First-principles data

Task: estimate the r²SCAN+rVV10 result for BaAu2GeSe4 in I222.
Answer: volume 27.5 Å³ per atom

In the lab, Sc3RuC4 (Immm) shows a volume of 11.51 Å³/atom (293 K, diffraction).
Task: estimate the r2SCAN result for Sc3RuC4 in Immm.
Answer: volume 11.5 Å³ per atom

Task: estimate the r2SCAN result for tetragonal CaCuN in P4/mmm.
Answer: volume 15.3 Å³ per atom

Task: estimate the r2SCAN result for orthorhombic LiAu$_2$Bi in Cmcm.
Answer: volume 20.0 Å³ per atom

Q: What does r2SCAN give for tetragonal LuBe$_2$Si$_2$ in I4/mmm?
A: The volume is 14.2 Å³ per atom.

Task: estimate the r2SCAN result for monoclinic SrSeBr in P2$_1$/c.
Answer: volume 29.5 Å³ per atom

Task: estimate the r2SCAN result for tetragonal CdTl$_2$Sb in P4/nmm.
Answer: volume 29.0 Å³ per atom

Task: estimate the r2SCAN result for tetragonal MgMo$_2$Si$_4$ in I4/mmm.
Answer: volume 14.4 Å³ per atom

Q: What does r²SCAN+rVV10 give for cubic NaTl$_2$YCl$_6$ in Fm$\bar{3}$m?
A: The volume is 28.5 Å³ per atom.

Task: estimate the PBEsol result for LiBH3 in C2/m.
Answer: volume 7.0 Å³ per atom

Q: What does rev-vdW-DF2 give for rhombohedral Nb$_2$NCl$_2$ in R$\bar{3}$m?
A: The volume is 17.0 Å³ per atom.

Q: What does r2SCAN give for monoclinic KNaMgGeO$_4$ in Pc?
A: The volume is 14.4 Å³ per atom.